| compound | space group | system | functional | theoretical electronic band gap [eV] | lab value |
|---|---|---|---|---|---|
| RbGaH₄ | No. 216 | ε_biax = +1% in the (111) plane | DFT (PBEsol) | 4.54 | - |
| PbCdSn2Te3Se | Pmmm | - | r2SCAN meta-GGA | 0.00 | - |
| IrZnCuGa | No. 216 | - | DFT (PBEsol) | 0.00 | - |
| RbAsSe₃ | No. 71 | - | HSE06 hybrid DFT | 1.44 | - |
| HfNi₄Pt | No. 216 | - | HSE06 hybrid DFT | 0.00 | - |
| Mo₂Al₃ | No. 83 | - | HSE06 hybrid DFT | 0.00 | - |
| HfWS2Te2 | P-6m2 | - | HSE06 hybrid DFT | 0.00 | - |
| MgCdZnSe₃ | No. 160 | in the unit cell of MgCdZnS₃ | HSE06 hybrid DFT | 2.54 | - |
| Ga₃B₄P₇ | No. 160 | in the unit cell of Ga₃B₄As₇ | DFT (PBEsol) | 0.62 | - |
| Zn₄SeSPo₂ | No. 82 | +2% [110] uniaxial strain | HSE06 hybrid DFT | 1.17 | - |
| Sc3TiSn2N2 | P3m1 | - | HSE06 hybrid DFT | 0.00 | - |
| Li2CaTiO4 | I-42m | - | sX-LDA | 6.47 | - |
| Li₂SiN₂ | No. 139 | - | GW (G₀W₀@PBE) | 2.22 | - |
| Mg4TaNbN6 | Cm | - | HSE06 hybrid DFT | 3.84 | - |
| MnPb | No. 198 | - | HISS | 0.00 | - |
| YCu₅Sb | No. 123 | - | sX-LDA | 0.00 | - |
| RbNaZnSe2 | I-4m2 | - | RS-DDH | 2.58 | - |
| LaTiC | Pmmn | on the lattice of LaScC | DFT (PBEsol) | 0.00 | - |
| Ga₂Si₄O₁₁ | No. 2 | - | TASK | 6.05 | - |
| SnAs (tin monoarsenide) | No. 194 | in the unit cell of AlAs | AM05 | 0.00 | - |
| TiNbMoCu5 | P4/mmm | - | SOGGA | 0.00 | - |
| cubic cesium cadmium trichloride | No. 221 | - | WC | 1.66 | CsCdCl3 (P63/mmc): optical gap = 4.75 eV (optical absorption) |
| FeNi₂Te₄ | No. 12 | +3% biaxial strain in (001), no Poisson relaxation | BLYP | 0.00 | - |
| MgNi₃Ag₂ | No. 164 | - | HSE06 hybrid DFT | 0.00 | - |